Calculated properties

Within r2SCAN, Zn3HfTaN5 (P21) is found to have a modulus of rigidity of 57 GPa and a Young's modulus (Y) of 153 GPa.

Within r2SCAN, YB$_3$C$_3$ (Pmma) is found to have a modulus of rigidity of 89 GPa and a Young's modulus (Y) of 225 GPa.

Sb$_2$Te$_3$ (Pnma) was studied in r2SCAN+rVV10, where its modulus of rigidity equals 8.7 GPa and its Young's modulus (Y) equals 23.3 GPa. Experimentally, Sb2Te3 (R-3m) has a shear modulus of 18 GPa (polycrystal, 300 K, resonant ultrasound) and a Young's modulus of 45 GPa (polycrystal, 300 K, resonant ultrasound).

Within r2SCAN+rVV10, BaCu2O4 (Fmmm) is found to have a modulus of rigidity of 30 GPa and a Young's modulus (Y) of 79 GPa.

LiTb$_4$Ga$_6$Al$_6$ (Im$\bar{3}$m) was studied in r2SCAN, where its modulus of rigidity equals 51 GPa and its Young's modulus (Y) equals 124 GPa.

Within r2SCAN+rVV10, InNbO$_2$F$_2$ (Pca2$_1$) is found to have a modulus of rigidity of 24 GPa and a Young's modulus (Y) of 57 GPa.

MgAl2SiP4 (Pmc21) was studied in r2SCAN+rVV10, where its modulus of rigidity equals 44 GPa and its Young's modulus (Y) equals 112 GPa.

Within PBEsol, Li2PtGe2 (R-3m) is found to have a modulus of rigidity of 34 GPa and a Young's modulus (Y) of 91 GPa.